With vdW-DF3-opt1, we obtain for C4F12O5Sb2 in C2/c (under 1 GPa) a volume of 12.8 Å³ per atom. Experimentally, C4F12O5Sb2 (C2/c) at ambient pressure has a volume of 14.76 Å³/atom (diffraction). Calculations on C2H2N2S2 in Pbca (under 3 GPa) with HSE06+D3(BJ) yield a volume of 11.9 Å³ per atom. Experimentally, C2H2N2S2 (Pbca) at ambient pressure has a volume of 14.53 Å³/atom (296 K, diffraction). With DFT-LDA, we obtain for U2Co3Si in P63/mmc a volume of 13.3 Å³ per atom. Calculations on CsRbVF2Br4 in I-4m2 with SevenNet-0 (machine-learned potential) yield a volume of 32.8 Å³ per atom. With r²SCAN+SOC, we obtain for Ba2ScBiN6 in P4/mmm (+1.6% [110] uniaxial strain) a volume of 16.2 Å³ per atom. Calculations on rock-salt GaTe in Fm-3m with DFT-LDA yield a volume of 23.8 Å³ per atom. In experiments on GaTe (C2/m), the volume is 29.94 Å³/atom (diffraction). Calculations on SnTeS4 in P2/m with MACE-MPA-0+D3(BJ) (machine-learned potential) yield a volume of 23.6 Å³ per atom. Calculations on CdHgZn2S4 in Pm with SevenNet-l3i5+D3(BJ) (machine-learned potential) yield a volume of 22.3 Å³ per atom. With N12, we obtain for KTlO in C2/m (+1.6% [100] uniaxial strain) a volume of 24.0 Å³ per atom. As measured, unstrained KTlO (C2/m) has a volume of 23.41 Å³/atom (diffraction). With PET-OMat-S (machine-learned potential), we obtain for Mg3Sc2Co2 in C2/m (-1.6% [001] uniaxial strain) a volume of 18.6 Å³ per atom. With CHGNet 0.3.0 (machine-learned potential), we obtain for Li2CdSiS2Se2 in Cc (-1.5% (001) biaxial strain) a volume of 22.9 Å³ per atom. Calculations on MgAl2Se4 in R-3m with rev-vdW-DF2 yield a volume of 24.2 Å³ per atom. With rVV10, we obtain for C5FeO5 in C2/c (under 1.5 GPa) a volume of 13.8 Å³ per atom. When C5FeO5 (C2/c) at ambient pressure is measured, the volume is 16.01 Å³/atom (diffraction). Calculations on CH2ClI in Pna21 (+1% (001) biaxial strain) with r²SCAN+D3(BJ) yield a volume of 20.0 Å³ per atom. Experiment gives unstrained CH2ClI (Pna21) a volume of 20.71 Å³/atom (180 K, diffraction). Calculations on Nb5Pb in Cmmm with MACE-MPA-0 (machine-learned potential) yield a volume of 19.1 Å³ per atom. With PET-OMat-S (machine-learned potential), we obtain for chalcopyrite cadmium silicon arsenide a volume of 24.8 Å³ per atom.